Computed values

At the SevenNet-l3i5+D3(BJ) (machine-learned potential) level, CaZrO$_{3}$ [P3m1, no. 156] (biaxial ε$_{∥}$ = -1%, (0001) plane) (remark: without LO-TO splitting) shows a highest-frequency Γ mode without LO–TO splitting of 620 cm-1.
At the r2SCAN+rVV10 level, ordered W$_{0.25}$Mo$_{0.75}$S$_{1.75}$Se$_{0.25}$ [P3m1, no. 156] (biaxial ε$_{∥}$ = -1%, (0001) plane) shows a cell volume per atom of 18.1 Å³ per atom.
At the PET-OMat-S (machine-learned potential) level, Fe$_{2}$PtNi$_{9}$ [P4/mmm, no. 123] (+1% [100] uniaxial strain) shows a total energy per atom referenced to zero strain of 0.544 meV atom⁻¹ and a uniaxial tensile stress (negative in compression) of 1.544 GPa.
According to PBE0@PBE, GeSiN$_{2}$O [Cc, no. 9] (biaxial ε$_{∥}$ = +1%, (100) plane) has a calculated minimum vertical band gap of 5.830 eV.
At the r²SCAN level, Cd2Zn3S4Se [R3m] shows a cell volume per atom of 22.5 Å³ per atom.
At the GGA-PBE level, Cu$_{5}$Sn$_{3}$ [P$\bar{6}$m2, no. 187] shows a density of states within about 0.2 eV of the Fermi energy of 0.302 states/eV per atom.
When unstrained Li (phase not stated) is measured, the band gap is 0 eV (a metal, no gap). At the r²SCAN level, hcp Li [P6$_{3}$/mmc, no. 194] (biaxial ε$_{∥}$ = +3.6%, (11$\bar{2}$0) plane) shows a calculated E$_{g}$ of 0.00 eV.
In experiments on Cu (Fm-3m), the bulk modulus is 137 GPa (fcc). At the GGA-PBE level, Cu shows an incompressibility of 142 GPa.
At the GFN1-xTB (tight binding) level, ordered In$_{0.5}$Ga$_{1.5}$O$_{3}$ [R3, no. 146] (biaxial ε$_{∥}$ = +2%, (0001) plane) shows a total energy per atom referenced to zero strain of 7.061 meV atom⁻¹ and an average in-plane normal stress (+ tensile, − compressive) of 4.953 GPa.
At the SevenNet-0 (machine-learned potential) level, AlVO$_{4}$ [P$\bar{4}$2$_{1}$m, no. 113] shows a lowest zone-centre optic mode frequency (negative when imaginary) of -119.3 cm-1.
When NbN (P-6m2) is measured, the volume is 10.44 Å³/atom (diffraction). According to LDA, WC-type NbN has a cell volume per atom of 10.5 Å³ per atom.
According to GGA-PBEsol, a sheet of Hf2MoSnS8 has a magnetization M of 0.05 Bohr magnetons per atom.